Simulation summary

BaCa<sub>4</sub>Cd (P4/mmm), (001) plane strained biaxially by +3%
functional: PBEsol
cell volume per atom: 39 A^3/atom

Sc<sub>3</sub>C<sub>2</sub> (P-3m1), under 15 GPa pressure
functional: MS1
cell volume per atom: 14 A^3/atom

Cu<sub>5</sub>Ga (Cmmm)
functional: r2SCAN
cell volume per atom: 12 A^3/atom

Zr4S3Se2Te3 (P3m1)
functional: r2SCAN+rVV10
cell volume per atom: 26 A^3/atom

Hf<sub>3</sub>ZrCN<sub>3</sub> (P4/mmm)
functional: PBEsol
cell volume per atom: 12 A^3/atom

BaRu<sub>2</sub>AsP (I4mm)
functional: SOGGA
cell volume per atom: 20 A^3/atom

ZnLaSn (P4/nmm)
functional: optB86b-vdW
cell volume per atom: 26 A^3/atom

HfRuCoSi (F-43m)
functional: MACE-MPA-0 (machine-learned potential)
cell volume per atom: 14 A^3/atom

AgHgPSe<sub>4</sub> (Pc)
functional: SevenNet-l3i5+D3(BJ) (machine-learned potential)
cell volume per atom: 24 A^3/atom

YLaPdCu (F-43m)
functional: optB88-vdW
cell volume per atom: 23 A^3/atom

ordered Sn<sub>0.25</sub>Ge<sub>0.75</sub>Se<sub>0.25</sub>Te<sub>0.75</sub> (Pm), (001) plane strained biaxially by -1.5%
functional: r2SCAN+rVV10+SOC
cell volume per atom: 28 A^3/atom

LuZr<sub>3</sub> (P-6m2)
functional: HISS+SOC
cell volume per atom: 25 A^3/atom

PbSn<sub>5</sub>S<sub>6</sub> (C2/m)
functional: HSEsol
cell volume per atom: 24 A^3/atom

Rb<sub>2</sub>NaInF<sub>6</sub> (I4/m), (110) plane strained biaxially by +1.2%
functional: PBEsol
cell volume per atom: 17 A^3/atom

HfTiSi (Ima2)
functional: PBEsol
cell volume per atom: 17 A^3/atom

SrMgZrPt2 (I-4m2)
functional: BLYP
cell volume per atom: 24 A^3/atom

MgZrPdAg (F-43m)
functional: PBEsol
cell volume per atom: 18 A^3/atom

LaAg<sub>3</sub>Al (Cm)
functional: r2SCAN+SOC
remark: doubtful: it relaxed to a cell whose proportions differ from the given one's by over 8%
cell volume per atom: 22 A^3/atom

Y<sub>6</sub>WO<sub>12</sub> (R-3)
functional: r2SCAN
cell volume per atom: 14 A^3/atom
measured: volume 13.45 Å³/atom (diffraction)

cubic perovskite caesium calcium bromide, uniaxial strain ε = +0.5% along [001]
functional: r2SCAN
cell volume per atom: 37 A^3/atom

ZrNb<sub>3</sub> (Fm-3m)
functional: r2SCAN
cell volume per atom: 19 A^3/atom

Ta6C5 (C2/m), +1% biaxial strain in the (001) plane
functional: BEEF-vdW
cell volume per atom: 12 A^3/atom

Cd2HgZnS4 (Cm)
functional: PET-OMat-S (machine-learned potential)
cell volume per atom: 25 A^3/atom

cubic perovskite calcium zirconium oxide
functional: LDA
cell volume per atom: 13 A^3/atom
measured: volume 12.99 Å³/atom (diffraction)